Simulation summary

- CuGa4AlTe8 (P-42m): WC (remark: doubtful: the gap is so narrow that the bands may be inverted) effective mass of electrons 0.08 mₑ
- Al2TiO5 (Pnnm), at 5 GPa: r²SCAN effective mass of electrons 2.16 mₑ
- CaPdPO6 (P312), under biaxial strain of -3.6% in the (0001) plane: HSE (remark: doubtful: the average over energy may be far from the value at the Fermi level itself, and can even change the other way) DOS within ~0.2 eV of EF 0.455 states/eV per atom
- Ag5Cu3 (Amm2), -1.6% uniaxial deformation along [010]: r²SCAN (remark: doubtful) energy relative to the unstrained structure 1.331 meV atom⁻¹
- Cu2ZnGeTe4 (I-4), +0.5% uniaxial deformation along [001]: PBEsol+D3(BJ)+U V/N 26 Å³ per atom
- V4FeTe4 (I4/m): PET-OMat-S (machine-learned potential) (remark: without LO-TO splitting) top zone-centre optical mode 281 cm⁻¹
- CrMo3C2N2 (P3m1): MACE-MPA-0 (machine-learned potential) V/N 10 Å³ per atom
- Cd2GeSiAs4 (I-42m): HSE (remark: doubtful: it includes the strain energy of another functional's geometry) ΔHf -0.1 eV per atom
- In4SbAs3Ge4S4 (R3m), keeping the In4SbAs3Sn4S4 lattice: GGA-PBEsol DOS within ~0.4 eV of EF 0.102 states/eV per atom
- Ru3Ge (P63/mmc), keeping the Fe3Ge lattice: HSE DOS within ~0.2 eV of EF 1.105 states/eV per atom
- Ta2PtAl3 (R-3m): PBEsol+SOC DOS within ~0.2 eV of EF 0.448 states/eV per atom
- KLiMnCl6 (P312): r²SCAN V/N 26 Å³ per atom
- Ta8Pt (I4/mmm): GGA-PBEsol min. optical phonon freq. at Γ (imag. as negative) 94.72 cm⁻¹
- PtCuO2 (P2/m): SevenNet-l3i5 (machine-learned potential) min. optical phonon freq. at Γ (imag. as negative) 70.17 cm⁻¹
- LaMnGe (P4/nmm), +2% uniaxial strain along [001]: HSE theoretical energy band gap 0.0 eV
- Nb2O5 (C2/m): PET-MAD-S 1.6+D3(BJ) (machine-learned potential) (remark: doubtful: it relaxed to a cell whose proportions differ from the given one's by over 8%) V/N 17 Å³ per atom; vs experiment: Nb2O5 (C2/c): volume 11.91 Å³/atom (diffraction)
- KMg4PAs2 (P4/mmm), at 1 GPa: GGA-PBEsol V/N 23 Å³ per atom
- W16AgAu (C2/m): GGA-PBEsol bulk modulus B 291 GPa
- Ta3Mo5 (Imm2), -1% biaxial strain in the (100) plane: r²SCAN V/N 16 Å³ per atom
- chalcopyrite ZnSiAs2 (I-42d), +2.4% uniaxial strain along [001]: N12 effective mass of electrons 0.07 mₑ
- SiH4 (C2/c): rev-vdW-DF2 theoretical min. direct gap 6.364 eV
- AuAgF6 (R-3): r²SCAN V/N 16 Å³ per atom
- Mo2NiCuAl4 (Amm2): EAM (force field) (remark: doubtful: it relaxed to a cell whose proportions differ from the given one's by over 8%; without LO-TO splitting) top zone-centre optical mode 317 cm⁻¹
- C8H18N4O6 (P21/c), at 2 gigapascals: HSE06+D3(BJ) (remark: doubtful: the result may have an error that comes from the set-up or the analysis) effective mass of electrons 5.55 mₑ
- NiWP2 (P63/mmc): r²SCAN V/N 13 Å³ per atom
- Ti6C3S2 (C2/m): GGA-PBEsol DOS within ~0.4 eV of EF 0.499 states/eV per atom
- Bi2VAsO8 (I-4): r²SCAN0 theoretical energy band gap 4.6 eV
- Zr3Ta3Ir2 (Pmm2): r²SCAN D_calc 13.70 g/cm³, mean nearest-neighbour distance 2.680 angstrom, length of lattice vector a 5.248 angstrom, unit cell dimension b 5.254 angstrom, c-axis length 5.279 angstrom, avg. NN distance at the Ta site (14 neighbors) 3.053 angstrom
- MoRu3Ni2 (Amm2), -1% uniaxial deformation along [100]: rev-vdW-DF2 DOS within ~0.2 eV of EF 1.051 states/eV per atom, energy relative to the unstrained structure 1.761 meV atom⁻¹, σ_uniaxial (tensile > 0) -4.176 GPa
- HgO (P63mc): GGA-PBEsol theoretical energy band gap 0.0 eV; vs experiment: HgO (Pnma): band gap 2.2 eV
- In2BiTe (P4/mmm), keeping the In2BiSe lattice: GAM DOS within ~0.2 eV of EF 0.438 states/eV per atom, ⟨vF⟩ 8.495 10⁵ m/s
- SrMgPd2Hg (I-4m2): r²SCAN theoretical energy band gap 0.0 eV